Simulation summary

r²SCAN+D4 predicts that orthorhombic Al<sub>3</sub>GaSbAs<sub>3</sub> (space group Pmm2) has an energy of formation of -0.47 eV per atom. PET-OMat-S (machine-learned potential) predicts that Zr2RuZn2 (space group I4/mmm) has an energy of formation of -0.32 eV per atom. WC gives monoclinic SnSe<sub>2</sub>O<sub>6</sub> (space group P2<sub>1</sub>/c) an energy of formation of -0.83 eV per atom. r²SCAN+D3(BJ) gives tetragonal AgSrSi (space group I-4m2) an energy of formation of -0.36 eV per atom. r2SCAN gives Ca2Pd2CoNiP4 (space group C222) an energy of formation of -0.85 eV per atom. LDA predicts that CuZr2N (space group R-3m) has an energy of formation of -1.07 eV per atom. PET-OMAD-S+D3(BJ) (machine-learned potential) gives rhombohedral TiP<sub>2</sub>S<sub>6</sub> (space group R3) an energy of formation of -0.68 eV per atom. HSE06 predicts that rhombohedral GaLuO<sub>3</sub> (space group R32) (remark: doubtful: it includes the strain energy of another functional's geometry) has an energy of formation of -2.72 eV per atom. vdW-DF3-opt2 predicts that cubic Li<sub>2</sub>AuHf (space group F-43m) has an energy of formation of -0.19 eV per atom. PET-OMat-S (machine-learned potential) gives monoclinic Cu<sub>2</sub>Co (space group C2/m) an energy of formation of 0.15 eV per atom. SevenNet-0 (machine-learned potential) predicts that Ta2AgPd3 (space group Pm) has an energy of formation of -0.24 eV per atom. PBEsol predicts that hexagonal Ti<sub>2</sub>Se (space group P6<sub>3</sub>/mmc) has an energy of formation of -0.78 eV per atom. SCAN+rVV10 predicts that orthorhombic CrB (space group Cmcm) has an energy of formation of -0.37 eV per atom. Measurements on CrB (Cmcm) find a formation enthalpy of -75.3 kJ/mol (298.15 K). r²SCAN-L gives cubic InPd<sub>2</sub>Zn (space group Fm-3m) an energy of formation of -0.50 eV per atom. r2SCAN gives tetragonal PdLaAs (space group I4<sub>1</sub>md) an energy of formation of -1.36 eV per atom. PBEsol predicts that hexagonal GaPt<sub>2</sub>Sc (space group P6<sub>3</sub>/mmc) has an energy of formation of -1.03 eV per atom. RPA@PBEsol gives cubic AlMn<sub>2</sub>V (space group Fm-3m) (remark: doubtful: it includes the strain energy of another functional's geometry) an energy of formation of -0.26 eV per atom. MACE-MPA-0 (machine-learned potential) predicts that tetragonal Zn<sub>4</sub>SnSe<sub>5</sub> (space group I-4) has an energy of formation of -0.57 eV per atom. PET-OMAD-S (machine-learned potential) predicts that PbCd3Se2Te2 (space group Cm) has an energy of formation of -0.39 eV per atom. SevenNet-0 (machine-learned potential) predicts that CaZn2Al2 (space group I4/mmm) has an energy of formation of -0.31 eV per atom. LDA gives tetragonal Ga<sub>3</sub>AuSr (space group I4mm) an energy of formation of -0.58 eV per atom. r2SCAN gives pyrite-type NiP<sub>2</sub> an energy of formation of -0.42 eV per atom. Measurements on NiP2 (C2/c) find a formation enthalpy of -129 kJ/mol (powder, thermochemical tables). PBEsol gives orthorhombic Zn<sub>3</sub>SSe<sub>2</sub> (space group Immm) an energy of formation of -0.45 eV per atom. r²SCAN+rVV10 predicts that hexagonal BeCsAs (space group P-6m2) has an energy of formation of -0.49 eV per atom. vdW-DF2 gives Zn3CdSSeTe2 (space group Cm) an energy of formation of -0.62 eV per atom. PBEsol gives TiTaWAg (space group P4mm) an energy of formation of 0.06 eV per atom. PBEsol gives triclinic SnGe<sub>2</sub>Si<sub>2</sub>C (space group P1) an energy of formation of 0.22 eV per atom. vdW-DF-cx gives Ag2ZnGeS2Te2 (space group Fmm2) (remark: doubtful: it includes the strain energy of another functional's geometry) an energy of formation of -0.19 eV per atom. MACE-MPA-0 (machine-learned potential) predicts that cubic InNi<sub>4</sub>Nd (space group F-43m) has an energy of formation of -0.32 eV per atom. r²SCAN+D3(BJ) predicts that monoclinic Li<sub>3</sub>NaCl<sub>2</sub>I<sub>2</sub> (space group C2) (remark: doubtful: it includes the strain energy of another functional's geometry) has an energy of formation of -1.82 eV per atom. PBEsol gives YPO2F2 (space group P-4m2) an energy of formation of -2.41 eV per atom. PBEsol gives rhombohedral ordered Sn<sub>3.5</sub>Si<sub>2.5</sub>C (space group R3m) an energy of formation of 0.48 eV per atom.